DFT results

Within PBE+U, MgMnO8W2 (C2/m, No. 12) is found to have a unit-cell edge length a of 10.53 angstrom, a unit-cell parameter b of 9.687 angstrom, a unit cell dimension c of 7.252 angstrom and a lattice angle β of the conventional cell of 106.7 deg.
Within DFT-HSE06, C2SiTi (P3m1, No. 156) (uniaxial [0001] strain of +0.5%) is found to have a calculated band-gap energy of 1.7 eV.
CuIn2LiSe4 (I-4, No. 82) (-3.6% equibiaxial strain in (001), other strain components zero) was studied in DFT-PBE, where its mean nearest-neighbor separation equals 2.454 angstrom, its min. Se–1NN distance equals 2.395 angstrom and its maximum first-shell bond length around selenium equals 2.603 angstrom.
hexagonal close-packed zinc metal (at p = 5 GPa) was studied in DFT-PBEsol, where its volume per atom equals 14 A^3/atom. Experimentally, Zn (P63/mmc) at ambient pressure has a volume of 15.21 Å³/atom (diffraction).
ZnSnO3 (zinc tin trioxide) (C2/m, No. 12) was studied in DFT-PBE, where its unit-cell edge length a equals 13.03 angstrom, its unit-cell parameter b equals 3.270 angstrom, its unit cell dimension c equals 6.169 angstrom, its volumetric mass density equals 6.051 g/cm^3, its mean nearest-neighbor separation equals 1.985 angstrom and its lattice angle β of the conventional cell equals 104.2 deg.
In2GaAlAs4 (I-4) was studied in PBE+D3(BJ) (remark: doubtful: it includes the strain energy of another functional's geometry), where its E_form equals -0.3 eV atom⁻¹.
Within DFT-PBEsol, C3GeHf3Sn (P3m1, No. 156) (at p = 6 GPa) is found to have a volume per atom of 17 A^3/atom.
Zn2SSe (P3m1) (-2.4% biaxial strain in the (0001) plane) was studied in DFT-PBEsol, where its unit-cell edge length a equals 3.789 angstrom, its unit cell dimension c equals 19.38 angstrom, its volumetric mass density equals 5.000 g/cm^3, its mean nearest-neighbor separation equals 2.329 angstrom, its min. Se–1NN distance equals 2.384 angstrom and its maximum first-shell bond length around selenium equals 2.435 angstrom.